Computed values

compound & space group & case & measured & functional & remark & ionization energy [eV] \\
\hline
Li$_2$GaAlO$_4$(010) slab & No. 12 & 7.2 Å thick & - & r2SCAN & - & 6.12 \\
wurtzite GaP(10-10) slab & No. 186 & 6.7 Å thick & GaP (F-43m): ionisation energy 6.01 eV & HSE06@PBE & - & 5.78 \\
antifluorite Li$_2$O(111) slab & - & 16.0 Å thick & - & HSE06@PBE & - & 5.22 \\
CsPbBr$_3$(100) slab & No. 140 & 12.5 Å thick & CsPbBr3 (orthorhombic perovskite, Pnma): ionisation energy 5.3 eV (polycrystalline film, measured in air, photoelectron spectroscopy in air) & PBE & - & 5.94 \\
Al$_2$CTe(11-20) slab & No. 160 & 9.1 Å thick & - & WC & - & 4.28 \\
CsGaS$_2$-mC16(001) slab & - & 5.5 Å thick & - & PBE+D3 & - & 4.77 \\
rutile HfO$_2$(001) slab & No. 136 & 8.1 Å thick & - & PW91 & - & 5.27 \\
Be$_3$ZnO$_4$(010) slab & No. 38 & 6.8 Å thick & - & LDA & - & 4.76 \\
Ge2SeTe & P21/m & sheet, 2 layers & - & r²SCAN+rVV10 & doubtful: the cells may differ in a second way, such as a distortion that only some of them made, so their differences needn't come from the stated change & 4.34 \\
β-AlGaO$_3$(100) slab & - & 11.8 Å thick & - & PBE & - & 6.81 \\
ordered CdSe$_{0.5}$Te$_{0.5}$(100) slab & No. 31 & 8.9 Å thick & - & LDA & - & 5.79 \\
SrZn$_2$AsSb(11-20) slab & No. 156 & 6.5 Å thick & - & r2SCAN & - & 3.96 \\
rock-salt PbTe(110) slab & No. 225 & 9.1 Å thick & PbTe (Fm-3m): ionisation energy 4.9 eV (photoemission threshold) & PBE & - & 4.51 \\
cubic AlP(110) slab & - & 9.7 Å thick & - & r2SCAN & - & 6.00 \\
ordered GeS$_{0.5}$Se$_{0.5}$ & No. 11 & two-dimensional (2D) nanosheet, 3-layer & GeS0.5Se0.5 (alloy, Pnma): ionisation energy 5.6 eV (XPS) & HSE06@PBE & - & 4.92 \\
zinc-blende AlN(110) slab & - & 13.8 Å thick & AlN (P63mc): ionisation energy 9.5 eV (air-exposed epitaxial film, unchanged after sputter and anneal, synchrotron ARUPS) & LDA & - & 5.86 \\